Simulation summary

[r2SCAN meta-GGA] NbSi (Cmcm): average vacancy-set energy = 1.07 eV
[r2SCAN+rVV10] Cu₂CdSnTeS₃ (100) surface (Cm) (remark: may be polar): surface energy σ = 0.53 J m-2
[r2SCAN meta-GGA] ScGe₂ (Cmcm), Fe as a dilute alloying solute: solution enthalpy ΔH_sol of iron = 1.20 eV, enthalpy of solution of Fe at saturation = 1.36 eV, relaxation volume of the Fe solute = -0.9 Å^3, binding energy Eb of the Fe–vacancy pair = 0.55 eV
[r2SCAN meta-GGA] Bi₁₅Sc₁₆TaS₄₈ (R3): G = 27 GPa, Young's modulus E = 71 GPa
[HSE06 hybrid DFT] ZnInAsSe (I2₁2₁2₁): calculated direct band gap = 1.10 eV, bandgap calculated with spin–orbit coupling (SOC) = 1.02 eV
[r2SCAN meta-GGA] CeCoSb2 (P4/nmm): calculated electronic band gap = 0.00 eV
[r2SCAN meta-GGA] Ba₄Nb₂O₉ (P6₃/m): ε_elec from r2SCAN = 3.76
[r2SCAN+rVV10] Cu₂GaAlTe₄ (I4̄): equilibrium crystal shape (ECS) elongation = 1.17, flatness of the equilibrium crystal habit = 1, surface area fraction of the dominant form on the equilibrium crystal shape = 43 %, area-weighted mean surface energy from the Wulff construction = 0.541 J m-2, energy of formation for a particle 5 nanometres in size = -0.240 eV atom⁻¹, equilibrium crystal shape (ECS) sphericity Ψ = 0.93
[r2SCAN meta-GGA] YPd₅Te (P4/mmm): formation energy = -0.64 eV atom⁻¹
[HSE06 hybrid DFT] Sr₃Zr₂O₇ (Ccce): calculated direct band gap = 5.51 eV, density = 5.25 g/cm3, formation energy with respect to competing phases = 13 meV/atom
[r2SCAN meta-GGA] Ta₅P₆ (101̄2) surface (P6₃/mcm): WF = 4.47 eV
[r2SCAN meta-GGA] Sr2MgWO6 (I4/m), (110) surface (remark: on (110), O next to Mg and Sr, H to Mg, O and Sr): dissociation barrier of adsorbed H₂O (r2SCAN) = 0.05 eV, r2SCAN transition-state energy for H₂O dissociation = -1.10 eV
[r2SCAN+rVV10] TlAl₇Si₁₆O₄₀(O₂)₄ (P1): density = 3.02 g/cm3, formation energy with respect to competing phases = 113 meV/atom, cohesion energy = 6.15 eV atom⁻¹
[the study of a defect (r2SCAN, against HSE06's band edges)] M-YTaO4 (C2/c), interstitial Cu: mid-gap defect formation energy in the most favourable chemical-potential limit = 2.39 eV, midgap interstitial formation energy E_form relative to the elemental phase = 2.39 eV
[r2SCAN meta-GGA] Cr₂GeC MAX phase (202̄1) surface: surface energy σ = 1.68 J m-2
[RPBE] Zr₆P₂O (310) surface (C2/m): RPBE ΔE_ads(*H) = -1.18 eV, adsorption energy of OH calculated with the RPBE functional = -1.90 eV, E_ads(H) − E_ads(OH) (RPBE) = 0.72 eV
[PBEsol ΔSCF, scaled to measurement] BaGe₄O₉ (P321): lowest Ce³⁺ 4f–5d absorption energy = 4.11 eV, photon energy of Ce(III) 5d-4f luminescence = 3.94 eV
[r2SCAN meta-GGA] TaReSi (P-62m): formation energy = -0.53 eV atom⁻¹
[r2SCAN+rVV10] CdSbP (010) surface (Pna2₁) (remark: may be polar): surface energy σ = 0.60 J m-2
[the study of adsorption in HSE06 (starting from r2SCAN's structures)] Mg2WPd9 (P4/mmm), (001) surface: HSE06 ΔE_ads(C) = 2.605 eV, HSE06 adsorption energy of CH₃ = 1.02 eV, HSE06 adsorption energy difference E_ads(C) − E_ads(CH₃) = 1.58 eV
[r2SCAN meta-GGA] Pd₄Ag₃ (101̄7) surface (R3̄m): surface energy σ = 1.26 J m-2
[r2SCAN+rVV10] La3CuSiS7 (P63): net spin moment = 0.00 μ_B/atom
[r2SCAN meta-GGA] Zn₂In₂O₅ (R3m): average volume per atom = 12.9 Å3/atom
[HSE06 hybrid DFT] LiCuAl2Te4 (I-4): calculated electronic band gap = 2.55 eV
[r2SCAN meta-GGA] A15 V3Ge (Pm-3n), (210) surface: WF = 4.22 eV
[r2SCAN meta-GGA] MoNiB2 (Pnma): average volume per atom = 9.2 Å3/atom
[DFT (PBEsol)] Ti₃B₄ (Immm): net spin moment = 0.00 μ_B/atom
[r2SCAN meta-GGA] Sc₂O (R3̄m): formation energy = -2.05 eV atom⁻¹
[r2SCAN meta-GGA] ThMn₂Ge₂ (103) surface (I4/mmm): r²SCAN ΔE_ads(H) = -0.27 eV, r²SCAN ΔE_ads(Cl) = -2.21 eV, E_ads(H) − E_ads(Cl) (r2SCAN) = 1.94 eV
[r2SCAN meta-GGA] Nb₂Mo₂AlC₃ (P6₃mc): average volume per atom = 12.6 Å3/atom
[r2SCAN meta-GGA] BaZn3ScGaO7 (P63mc): net spin moment = 0.00 μ_B/atom
[PET-MAD, in a cluster expansion on structures that the potential relaxed and DFT didn't] ZnIn2SnSb4 (I-42m), pair: In Sn (remark: not scaled to DFT): antisite defect fraction xAS(1000 K) from a DFT-scaled MLFF cluster expansion = 66.7 %, ordering energy from an MLIP-based cluster expansion, scaled to DFT = 5 meV/atom